DFT results

Within r²SCAN+rVV10, α-cristobalite SiO$_{2}$ (P = 3 GPa) is found to have a volume per atom of 12.0 A^3/atom. In experiments on SiO2 (P41212) at ambient pressure, the volume is 14.27 Å³/atom (diffraction).
Within DFT-PBEsol, NiRu (R-3m) is found to have a mean density of states in a window of roughly ±0.2 eV centred on E$_{F}$ of 1.300 states/eV per atom and a mean Fermi velocity ⟨v$_{F}$⟩ of 3.733 10⁵ m/s.